Computed values

formula & space group & theory & result & experimental value \\
\hline
Ac4Sb3Br & Pm-3m & r²SCAN & minimum over directions of the r2SCAN phonon-limited resistivity ρ at room temperature 39.79 micro-ohm cm; maximum-to-minimum directional resistivity ratio from the r²SCAN functional 1; r2SCAN electron-phonon resistivity at 77 K in the Ziman approximation 8.84 micro-ohm cm; r2SCAN relative temperature coefficient of the electron-phonon resistivity, d(ln ρ)/dT, at room temperature 0.34 % per K; r2SCAN Drude scattering time τ at room temperature 10.2 fs; ħω_p (r²SCAN) 3.47 eV & - \\
V3IrB4 (vanadium iridium boride) & P-6m2 & r²SCAN & minimum over directions of the r2SCAN phonon-limited resistivity ρ at room temperature 25.36 micro-ohm cm; maximum-to-minimum directional resistivity ratio from the r²SCAN functional 1.6; r2SCAN electron-phonon resistivity at 77 K in the Ziman approximation 3.39 micro-ohm cm; phonon-limited TCR at room temperature 0.41 % per K; r2SCAN Drude scattering time τ at room temperature 13.7 fs; ħω_p (r²SCAN) 3.51 eV & - \\
C15 CaPd2 & - & r²SCAN & minimum over directions of the r2SCAN phonon-limited resistivity ρ at room temperature 21.30 micro-ohm cm; maximum-to-minimum directional resistivity ratio from the r²SCAN functional 1; r2SCAN electron-phonon resistivity at 77 K in the Ziman approximation 4.36 micro-ohm cm; r2SCAN relative temperature coefficient of the electron-phonon resistivity, d(ln ρ)/dT, at room temperature 0.35 % per K; r2SCAN Drude scattering time τ at room temperature 15.7 fs; ħω_p (r²SCAN) 3.83 eV & - \\
YbInGa & P63mc & r²SCAN & minimum over directions of the r2SCAN phonon-limited resistivity ρ at room temperature 16.03 micro-ohm cm; maximum-to-minimum directional resistivity ratio from the r²SCAN functional 2.51; r2SCAN electron-phonon resistivity at 77 K in the Ziman approximation 3.82 micro-ohm cm; r2SCAN relative temperature coefficient of the electron-phonon resistivity, d(ln ρ)/dT, at room temperature 0.349 % per K; r2SCAN Drude scattering time τ at room temperature 51.1 fs; ħω_p (r²SCAN) 2.18 eV & - \\
YScTe2 (yttrium scandium telluride) & P-3m1 & r²SCAN & minimum over directions of the r2SCAN phonon-limited resistivity ρ at room temperature 31.56 micro-ohm cm; maximum-to-minimum directional resistivity ratio from the r²SCAN functional 1.81; r2SCAN electron-phonon resistivity at 77 K in the Ziman approximation 8.09 micro-ohm cm; r2SCAN relative temperature coefficient of the electron-phonon resistivity, d(ln ρ)/dT, at room temperature 0.35 % per K; τ_Drude(300 K) 10.8 fs; ħω_p (r²SCAN) 3.17 eV & - \\
CsIr2As2 & I4/mmm & r²SCAN & minimum over directions of the r2SCAN phonon-limited resistivity ρ at room temperature 20.64 micro-ohm cm; maximum-to-minimum directional resistivity ratio from the r²SCAN functional 5.8; r2SCAN electron-phonon resistivity at 77 K in the Ziman approximation 5.10 micro-ohm cm; r2SCAN relative temperature coefficient of the electron-phonon resistivity, d(ln ρ)/dT, at room temperature 0.36 % per K; r2SCAN Drude scattering time τ at room temperature 15.7 fs; ħω_p (r²SCAN) 3.31 eV & - \\
rock salt ScSe & - & r²SCAN & minimum over directions of the r2SCAN phonon-limited resistivity ρ at room temperature 66.51 micro-ohm cm; maximum-to-minimum directional resistivity ratio from the r²SCAN functional 1; r2SCAN electron-phonon resistivity at 77 K in the Ziman approximation 14.53 micro-ohm cm; r2SCAN relative temperature coefficient of the electron-phonon resistivity, d(ln ρ)/dT, at room temperature 0.342 % per K; r2SCAN Drude scattering time τ at room temperature 2.0 fs; ħω_p (r²SCAN) 6.01 eV & - \\
Rh3InPbS2 (rhodium indium lead sulfide) & R-3m & r²SCAN & minimum over directions of the r2SCAN phonon-limited resistivity ρ at room temperature 63.10 micro-ohm cm & - \\
TaGeAs & P4/nmm & r²SCAN & minimum over directions of the r2SCAN phonon-limited resistivity ρ at room temperature 42.60 micro-ohm cm & - \\
Mg2ZnIn intermetallic & P4/mmm & r²SCAN & minimum over directions of the r2SCAN phonon-limited resistivity ρ at room temperature 6.42 micro-ohm cm; maximum-to-minimum directional resistivity ratio from the r²SCAN functional 1.05; r2SCAN electron-phonon resistivity at 77 K in the Ziman approximation 1.33 micro-ohm cm; r2SCAN relative temperature coefficient of the electron-phonon resistivity, d(ln ρ)/dT, at room temperature 0.348 % per K; r2SCAN Drude scattering time τ at room temperature 9.0 fs; ħω_p (r²SCAN) 9.09 eV & - \\
LiMgPdIn intermetallic & F-43m & r²SCAN & minimum over directions of the r2SCAN phonon-limited resistivity ρ at room temperature 5.59 micro-ohm cm; maximum-to-minimum directional resistivity ratio from the r²SCAN functional 1; r2SCAN electron-phonon resistivity at 77 K in the Ziman approximation 0.94 micro-ohm cm; r2SCAN relative temperature coefficient of the electron-phonon resistivity, d(ln ρ)/dT, at room temperature 0.366 % per K; r2SCAN Drude scattering time τ at room temperature 15.0 fs; ħω_p (r²SCAN) 7.65 eV & - \\
CoAlSb (cobalt aluminum antimonide) & F-43m & r²SCAN & minimum over directions of the r2SCAN phonon-limited resistivity ρ at room temperature 10.13 micro-ohm cm; maximum-to-minimum directional resistivity ratio from the r²SCAN functional 1; r2SCAN electron-phonon resistivity at 77 K in the Ziman approximation 1.20 micro-ohm cm; r2SCAN relative temperature coefficient of the electron-phonon resistivity, d(ln ρ)/dT, at room temperature 0.381 % per K; r2SCAN Drude scattering time τ at room temperature 16.1 fs; ħω_p (r²SCAN) 5.48 eV & - \\
Ca2N (calcium nitride) & R-3m & r²SCAN & minimum over directions of the r2SCAN phonon-limited resistivity ρ at room temperature 6.72 micro-ohm cm; maximum-to-minimum directional resistivity ratio from the r²SCAN functional 21.24; r2SCAN electron-phonon resistivity at 77 K in the Ziman approximation 0.89 micro-ohm cm; r2SCAN relative temperature coefficient of the electron-phonon resistivity, d(ln ρ)/dT, at room temperature 0.41 % per K; r2SCAN Drude scattering time τ at room temperature 62.5 fs; ħω_p (r²SCAN) 2.82 eV & plasma energy = 2.78 eV (Drude-Lorentz fit to reflectivity) \\
Ca3Rh2H9 (calcium rhodium hydride) & P-3m1 & r²SCAN & minimum over directions of the r2SCAN phonon-limited resistivity ρ at room temperature 51.86 micro-ohm cm; maximum-to-minimum directional resistivity ratio from the r²SCAN functional 1.7; r2SCAN electron-phonon resistivity at 77 K in the Ziman approximation 6.08 micro-ohm cm; r2SCAN relative temperature coefficient of the electron-phonon resistivity, d(ln ρ)/dT, at room temperature 0.563 % per K; r2SCAN Drude scattering time τ at room temperature 10.7 fs; ħω_p (r²SCAN) 2.75 eV & - \\
Li4RhH4 (lithium rhodium hydride) & I4/m & r²SCAN & minimum over directions of the r2SCAN phonon-limited resistivity ρ at room temperature 9.95 micro-ohm cm & - \\
MoBeB (molybdenum beryllium boride) & P6_3/mmc & r²SCAN & minimum over directions of the r2SCAN phonon-limited resistivity ρ at room temperature 7.93 micro-ohm cm; maximum-to-minimum directional resistivity ratio from the r²SCAN functional 1.47; r2SCAN electron-phonon resistivity at 77 K in the Ziman approximation 0.85 micro-ohm cm; r2SCAN relative temperature coefficient of the electron-phonon resistivity, d(ln ρ)/dT, at room temperature 0.431 % per K; r2SCAN Drude scattering time τ at room temperature 13.6 fs; ħω_p (r²SCAN) 5.97 eV & - \\